Ag3PS4 (I-42m, No. 121), -3% biaxial strain in the (001) plane
functional: r²SCAN
E(ε) − E(0): 6.342 meV atom⁻¹
average in-plane stress (tensile positive): -1.568 GPa

B1 RbCl
functional: HSE06@PBE
computed minimum direct band gap: 6.334 eV
lab value: band gap 8.2 eV (NaCl type)

V2WSi6 (C222, No. 21), +1% uniaxial strain along [001]
functional: GGA-PBEsol
average DOS within approximately ±0.2 eV of the Fermi level: 0.494 states/eV per atom
E(ε) − E(0): 1.722 meV atom⁻¹
uniaxial stress (tension positive): 3.986 GPa

Fe2Co5Ni3 (P3m1), on the lattice of Ru2Co5Ni3
functional: r²SCAN
average DOS within approximately ±0.2 eV of the Fermi level: 0.856 states/eV per atom
spin polarisation in the vicinity of the Fermi level: -68.55 %
maximum spin magnetic moment on a single atom: 2.878 μ_B

Na2InBiI6 (R3, No. 146), +1% biaxial strain in the (0001) plane, other dimensions held
functional: LDA
direction-averaged hole mass mh (harmonic mean): 0.528 m_e

CaRh3Sn2 (P6/mmm)
functional: MS1
atomic volume: 19.6 Å3/atom

Zr4W (I4/m, No. 87)
functional: r²SCAN
atomic volume: 21.6 Å3/atom

Pt4Cu2InGa (P4/mmm, No. 123)
functional: BEEF-vdW
average DOS within approximately ±0.4 eV of the Fermi level: 0.312 states/eV per atom

UAg2 (Cmcm)
functional: GGA-PBEsol
average DOS within approximately ±0.2 eV of the Fermi level: 2.507 states/eV per atom
spin polarisation in the vicinity of the Fermi level: 70.94 %
maximum spin magnetic moment on a single atom: 2.498 μ_B

TaHf2Cr4Mo (Pmmm, No. 47)
functional: N12
atomic volume: 14.9 Å3/atom

C11H7N (P21, No. 4), +0.75% biaxial strain in the (001) plane
functional: rVV10
remark: doubtful: the cell isn't fully relaxed
computed energy gap: 2.47 eV

Zr4C2PSe (P-6m2)
functional: vdW-DF-cx
average DOS within approximately ±0.2 eV of the Fermi level: 0.383 states/eV per atom

ScTiGeN (P-3m1, No. 164)
functional: TPSS
remark: doubtful: it includes the strain energy of another functional's geometry
heat of formation: -1.32 eV atom⁻¹

Zr2IrPt3Si4 (P-4m2, No. 115)
functional: r²SCAN
atomic volume: 16.0 Å3/atom

AgSe2O5 (C2/c, No. 15), -4.5% biaxial strain in the (001) plane, other dimensions held
functional: r2SCAN+D3(BJ)
computed energy gap: 0.00 eV

Cu3SbTe4 (P-43m, No. 215)
functional: r²SCAN
heat of formation: -0.10 eV atom⁻¹

Pt3AgCu4In4 (P3m1, No. 156), on the lattice of Ni3AgCu4In4
functional: GGA-PBEsol
average DOS within approximately ±0.4 eV of the Fermi level: 0.300 states/eV per atom

AgInS (Ima2)
functional: PBEsol+D3(BJ)
remark: doubtful: it includes the strain energy of another functional's geometry
heat of formation: -0.07 eV atom⁻¹

YMn2C2 (I4/mmm, No. 139), on the lattice of YMn2B2
functional: r²SCAN
average DOS within approximately ±0.2 eV of the Fermi level: 0.599 states/eV per atom
spin polarisation in the vicinity of the Fermi level: -42.35 %
maximum spin magnetic moment on a single atom: 1.419 μ_B

Rb2AgAsF6 (Fm-3m, No. 225)
functional: MS1
remark: doubtful: it includes the strain energy of another functional's geometry
heat of formation: -2.13 eV atom⁻¹

C20H10N2 (P-1)
functional: rVV10
atomic volume: 9.9 Å3/atom
lab value: volume 10.24 Å³/atom (100 K, diffraction)

TaMoN (P4/nmm, No. 129), at 1.5 GPa
functional: BEEF-vdW
computed energy gap: 0.00 eV

NiPtAl2 (P4/mmm, No. 123), +3% shear strain between [100] and [001]
functional: GGA-PBEsol
average DOS within approximately ±0.2 eV of the Fermi level: 0.415 states/eV per atom
average electron speed at the Fermi level: 6.587 10⁵ m/s
E(ε) − E(0): 4.029 meV atom⁻¹
shear stress: 3.308 GPa

AsS2 (P63/mmc, No. 194)
functional: rev-vdW-DF2
heat of formation: 0.15 eV atom⁻¹